DFT results

compound & space group & case & method & remark & result & experiment \\
\hline
Si & Cmcm & - & r²SCAN+rVV10 & - & average volume per atom 16 Å³/atom & Si (Fd-3m): volume = 20.02 Å³/atom (298 K, diffraction) \\
C18H4F4N4Se4 & P-1, triclinic & - & r²SCAN+D4 & - & min. optical phonon freq. at Γ (imag. as negative) 29.75 cm^-1; one-third of the trace of the high-frequency dielectric tensor 4.066; direction-averaged n(0) 2.017 & - \\
ordered Mg0.25Zn0.75Se0.25Te0.75 & P3m1, trigonal & using the MgCd3SeTe3 cell parameters & PBEsol & - & elastic modulus C13 7.98 GPa; elastic modulus C33 55.36 GPa; elastic modulus C44 15.14 GPa; polycrystalline Poisson's ratio ν (Hill average) 0.207; longitudinal sound velocity vl (polycrystalline) 3.130 km s⁻¹; S-wave velocity of the polycrystalline material 1.903 km s⁻¹ & - \\
Sr3Bi2 & R-3c, rhombohedral & - & LAK & doubtful: it includes the strain energy of another functional's geometry & E_form -0.8 eV/atom & - \\
Zr5TaGe4 & P4/m, tetragonal & (001)-plane biaxial strain: -1% & GAM & - & strain energy 3.629 meV atom⁻¹; ⟨σ∥⟩ (tension positive) -2.916 GPa & - \\
HfFeBC & P4/nmm & - & GAM & not the ground state; doubtful & average volume per atom 10 Å³/atom & - \\
SrYAgSe3 & Cmcm, orthorhombic & (100)-plane biaxial strain: +0.5% & MACE-MPA-0 (machine-learned potential) & - & strain energy 0.326 meV atom⁻¹; ⟨σ∥⟩ (tension positive) 0.397 GPa & - \\
ordered AlSn0.5Ge0.5SbTe4 & Pm, monoclinic & - & HSE06 & - & theoretical direct band gap 0.668 eV & - \\
WInOBr4 & C2/m, monoclinic & - & OFR2 & doubtful: the average over energy may be far from the value at the Fermi level itself, and can even change the other way & density of states within about 0.2 eV of the Fermi energy 0.811 states/eV per atom & - \\
HgSnSTe & P2/m, monoclinic & using the PbSnSTe cell parameters & AM05 & - & theoretical Eg 0.0 eV & - \\
Hf6RhPb2 & P-62m, hexagonal & - & SevenNet-0 (machine-learned potential) & - & average volume per atom 22 Å³/atom & - \\
Cs2LiYI6 & Fm-3m & - & PBEsol & - & average volume per atom 41 Å³/atom & - \\